First-principles data

AM05 gives TiIrRh₂ (space group P4/mmm) an average DOS within approximately ±0.4 eV of the Fermi level of 0.857 states/eV per atom.
PBEsol+SOC gives L21 SmCu₂In(110) surface (4.7 Å thick layer) (remark: not the ground state) a work function of 2.69 eV.
GGA-PBEsol gives Ta₄GeSi(101) surface (space group P4/mcc) (5.9 Å thick layer) an average DOS within approximately ±0.2 eV of the Fermi level of 0.909 states/eV per atom.
HSE12+SOC gives LaAgInGa(110) surface (space group F4̄3m) (5.0 Å thick layer) (remark: doubtful: it includes the strain energy of another functional's geometry) a surface energy σ of 0.76 J m-2.
r2SCAN+SOC gives a neutral Vac_Sr center in SrZn₃Ga₂ (space group P6/mmm) (36-atom host supercell) an average DOS within approximately ±0.4 eV of the Fermi level of 0.310 states/eV per atom.
HSE predicts that Al₃InS₄ (space group Pm) has a theoretical band gap of 2.57 eV.
GGA-PBEsol gives Ga₄AlSb₅(100) surface (space group I4̄) (9.7 Å thick layer) a mean nearest-neighbour distance of 2.678 angstrom, a film thickness t from the outermost nuclear positions of 8.470 angstrom and a smallest interatomic separation of 2.625 angstrom.
GGA-PBEsol predicts that cesium iodate(110) surface (space group Pmn2₁) (15.0 Å thick layer) has an ionization potential (IP) of 5.76 eV.
HSEsol predicts that a neutral Vac_Y center in YAuBi₂ (space group C2/m) (32-atom host supercell) has an average DOS within approximately ±0.4 eV of the Fermi level of 0.397 states/eV per atom.
HSE predicts that Cl substituting for C (site 4 of 4) in Ta2TiC3 (space group P-3m1) (1 in 24) has a ΔE_sub of 3.39 eV.
r2SCAN+D3(BJ) gives NbAu(100) surface (space group Cmme) (3.6 Å thick layer) a work function of 4.26 eV.
Measurements on bulk RuAl2 (Fddd) find a band gap of 0.3 eV (polycrystal, 95% dense, Arrhenius fit of resistivity above 500 K). HSE03 predicts that the (010) surface of RuAl2 (space group Fddd) (12.0 Å film) has a theoretical band gap of 0.00 eV.